Calculated properties

monoclinic Ge<sub>4</sub>Se<sub>3</sub>Te (space group Pm), -2% biaxial strain parallel to (001)
functional: r2SCAN+rVV10
energy relative to the unstrained cell: 6.398 meV/atom
mean in-plane stress, positive in tension: -2.075 GPa

trigonal Sn<sub>3</sub>CO<sub>8</sub> (space group P3m1)
functional: MACE-MPA-0 (machine-learned potential)
lowest optical phonon at the zone centre (negative if imaginary): -184.8 cm⁻¹

tetragonal Sn<sub>2</sub>Ge<sub>2</sub>Se<sub>3</sub>Te (space group P4/mmm)
functional: PET-OMAD-S (machine-learned potential)
energy of formation: -0.26 eV/atom

TaW3 (space group R-3m)
functional: GGA-PBE
remark: doubtful: it includes the strain energy of another functional's geometry
energy of formation: 0.45 eV/atom

hexagonal titanium monoarsenide (space group P6<sub>3</sub>/mmc), +2% biaxial strain parallel to (0001)
functional: PET-OMat-S (machine-learned potential)
volume: 17.8 Å³/atom

tetragonal SrHfZn<sub>2</sub> (space group P4/mmm), -2% [001] uniaxial strain
functional: GGA-PBE
mean transverse strain: 0.767 %

trigonal ZrNbSn<sub>2</sub>S<sub>4</sub>Se<sub>4</sub> (space group P3m1)
functional: rev-vdW-DF2
density: 5.050 g/cm³
mean distance to the nearest neighbour: 2.627 Å
lattice constant a: 3.683 Å
lattice constant c: 24.23 Å
mean distance from the Nb site to its 6 nearest neighbours: 2.547 Å

InGa2AlO6 (space group R3), -1% biaxial strain in the (0001) plane
functional: PBE0@PBE
computed smallest direct gap: 4.932 eV

Li3VO4 (space group Pnma), -1.5% uniaxial strain along [001]
functional: r²SCAN
longest distance from O to its first shell of neighbours: 1.927 Å
mean transverse strain: 0.329 %

InBAl2Sb4 (space group Pm)
functional: PET-OMat-S+D3(BJ) (machine-learned potential)
bulk modulus: 57 GPa

monoclinic In<sub>2</sub>AlGaMg<sub>2</sub>O<sub>8</sub> (space group Pm), +3% [001] uniaxial strain
functional: HSE06@PBE
computed smallest direct gap: 3.656 eV

AgFeOTe (space group R3m)
functional: GGA-PBE
remark: not the ground state
density: 6.490 g/cm³
mean distance to the nearest neighbour: 2.453 Å
lattice constant a: 3.209 Å
lattice constant c: 26.45 Å
mean distance from the Te site to its 15 nearest neighbours: 3.599 Å

tetragonal niobium monophosphide (space group I4<sub>1</sub>md), -1% biaxial strain parallel to (110)
functional: PET-OMat-S (machine-learned potential)
lowest optical phonon at the zone centre (negative if imaginary): 179.8 cm⁻¹

Cu2InGaO4 (space group P2/m)
functional: GGA-PBEsol
remark: doubtful
hole mass (harmonic mean over directions): 1.082 m_e

W3O8 (space group Cmmm), +1.5% biaxial strain in the (001) plane
functional: AM05
remark: doubtful
density of states within about 0.4 eV of the Fermi level: 0.325 states/eV per atom

monoclinic SnGeSi<sub>2</sub>O<sub>8</sub> (space group P2/m), +3% [010] uniaxial strain
functional: GW (G0W0 from PBEsol)
computed smallest direct gap: 3.942 eV

WB4 (space group Immm), -0.75% biaxial strain in the (001) plane
functional: GGA-PBEsol
lowest optical phonon at the zone centre (negative if imaginary): 329.0 cm⁻¹

cubic antimony dioxide (space group Fm-3m)
functional: GGA-PBEsol
volume: 12.0 Å³/atom
experiment: SbO2 (Pna21): volume = 12.83 Å³/atom (diffraction)

CSi3 (space group R3m)
functional: PET-MAD-S 1.6 (machine-learned potential)
volume: 14.6 Å³/atom

trigonal TiSi<sub>3</sub>C<sub>4</sub> (space group P3m1)
functional: GGA-PBEsol
volume: 11.0 Å³/atom

TaMo3C4 (space group Pm-3m)
functional: GGA-PBE
remark: without LO-TO splitting
top optical phonon: 604 cm-1

WTe2, sheet
functional: MS2
ionization energy: 4.84 eV

rhombohedral Gd<sub>2</sub>Mn<sub>17</sub>C<sub>3</sub> (space group R-3m)
functional: PBE+U
net moment: 0.84 μB/atom

GeSiC (space group Imm2)
functional: GGA-PBEsol
volume: 14.1 Å³/atom